SnZnTe<sub>2</sub> in P4/mmm; PBE; atomic volume 26.5 Å^3/atom
Si in Ia-3; PET-MAD-S 1.6 (machine-learned potential); atomic volume 18.4 Å^3/atom [measured: volume = 18.26 Å³/atom (diffraction)]
Sc3AlO6 in R3; RPBE; atomic volume 11.3 Å^3/atom
Sn<sub>2</sub>AlTaO<sub>6</sub> in P4/mmm; PBE; atomic volume 12.3 Å^3/atom
AlB<sub>5</sub>N<sub>6</sub> in Amm2, under 1 GPa; rev-vdW-DF2; atomic volume 9.3 Å^3/atom
Co<sub>4</sub>AlSiO<sub>8</sub> in F-43m, uniaxial strain ε = +1.2% along [111]; PET-OMat-S (machine-learned potential); atomic volume 10.0 Å^3/atom
C5Si in P3m1; non-SCC DFTB+LJ (tight binding); atomic volume 7.8 Å^3/atom
TaW<sub>6</sub> in C2/m, (001)-plane biaxial strain: -1.2%; PBEsol; atomic volume 15.7 Å^3/atom